According to r2SCAN, TiTaInC (P63mc) has a resistivity from phonons at 300 K (in the basal plane) of 23.13 μΩ cm, a resistivity from phonons at 300 K (along c) of 24.94 μΩ cm, an electron-phonon coupling constant λ of 0.271 and an electrons' mean free path at 300 K of 11.89 nm.
At the PBEsol level, barium magnesium chloride (Ba2MgCl6) (#189) (remark: doubtful: two programs disagree under PBEsol) shows a birefringence (extraordinary less ordinary index) of -0.035.
According to optPBE-vdW, lanthanum lutetium lithium oxide (La3LuLi4O4) (#107) (with the lattice vectors of La3LuAg4O4) has a calculated band gap of 0.00 eV.
At the PET-OMAD-S (machine-learned potential) level, strontium magnesium tin silicide (SrMg2SnSi) (#107) shows a bulk modulus of 45 GPa.
According to r2SCAN, Cu2ZnSnSe3S (Cm) (on the lattice of Cu2CdSnSe3S) has a lowest optical phonon at the zone centre (negative if imaginary) of 64.78 cm⁻¹.
According to Tersoff (force field), GeSi5 (#119) (pressurized to 2 GPa) has a volume of 20.0 Å³ per atom.
At the r2SCAN level, Ca2Co3Au intermetallic (#166) (+2% biaxial strain parallel to (10-10), zero out-of-plane strain) shows a lowest optical phonon at the zone centre (negative if imaginary) of 101.7 cm⁻¹.
According to PBEsol, CdAl2GeN4 (#121) has a calculated smallest direct gap of 2.131 eV.
At the rMS-RPBEl level, TiMg intermetallic (#129) shows a calculated band gap of 0.00 eV.
According to PBEsol, Y4SiSeS2 (#10) has a volume of 22.0 Å³ per atom.
According to r2SCAN+SOC, TiN (P-6m2) has a magnetic moment of 0.36 μB per atom.
At the TM level, ordered Rb0.5K0.5NbO3 (#107) (remark: doubtful) shows a hole mass (harmonic mean over directions) of 1.500 m_e.
At the HSE06 level, cubic NaBH4 (#216) shows a density of 1.114 g/cm³, a mean distance to the nearest neighbour of 1.440 Å, a lattice constant a of 6.088 Å and a mean distance from the Na site to its 12 nearest neighbours of 2.543 Å. Experiment gives it a = 6.148 Å (cubic F-43m, above 190 K). Experiment gives NaBH4 (Fm-3m) a density of 1.07 g/cm³.
According to r2SCAN, yttrium iron boride (YFeB) (#129) has a lattice constant a of 3.439 Å, a lattice constant c of 8.070 Å, a density of 5.413 g/cm³, a mean distance to the nearest neighbour of 2.311 Å and a mean distance from B to its 4 nearest neighbours of 2.092 Å.
At the PBEsol level, NbRh2Pt (P4/mmm) shows a bulk modulus of 285 GPa.
At the r2SCAN level, barium rhenium hydride (Ba2ReH7) (#8) (+1.6% biaxial strain parallel to (001), zero out-of-plane strain) shows an energy relative to the unstrained cell of 2.186 meV/atom and a mean in-plane stress, positive in tension of 1.475 GPa.
At the r2SCAN+rVV10 level, Sn2PtS6 (P-3m1) (remark: without LO-TO splitting) shows a highest zone-center phonon of 369 cm⁻¹.
According to r2SCAN, CrB-type ZrSi (-1.2% [010] uniaxial strain) has a lattice constant a of 3.780 Å, a lattice constant b of 9.826 Å, a lattice constant c of 3.767 Å, a density of 5.665 g/cm³, a mean distance to the nearest neighbour of 2.577 Å and a shortest distance from Zr to its first shell of neighbours of 2.725 Å. Experimentally, ZrSi (Cmcm) has a = 3.752, b = 9.9, c = 3.749 Å (powder, Debye-Scherrer X-ray diffraction, on the paper's own axes). Experimentally, unstrained ZrSi (FeB type, Pnma) has a density of 5.66 g/cm³.
According to HSEsol, MgBePH (P3m1) has a lowest optical phonon at the zone centre (negative if imaginary) of 172.9 cm⁻¹.
At the optB86b-vdW level, In3Ga3As2Sb4 (#156) shows a calculated band gap of 0.00 eV.
According to r2SCAN, tungsten titanium carbide (W4TiC5) (#187) has a density of 13.39 g/cm³, a mean distance to the nearest neighbour of 2.181 Å, a lattice constant a of 2.927 Å, a lattice constant c of 14.10 Å and a mean distance from the Ti site to its 6 nearest neighbours of 2.229 Å.
At the PET-OMat-S (machine-learned potential) level, magnesium cadmium mercury sulfide (MgCdHgS3) (#156) (remark: doubtful) shows a mean lattice thermal conductivity at 300 K of 3.438 W/(m K), a lattice thermal conductivity across the c axis at 300 K of 4.427 W/(m K), a lattice thermal conductivity along the c axis at 300 K of 1.460 W/(m K) and a mean lattice thermal conductivity at 300 K with a single isotope of each element of 3.515 W/(m K).
At the BEEF-vdW level, ordered PbGe0.5Sn0.5 (#166) shows a volume of 38.3 Å³ per atom.
At the r2SCAN+rVV10 level, calcium cobalt fluoride (CaCoF6) (#166) shows a largest spin moment on one atom of 3.464 μB.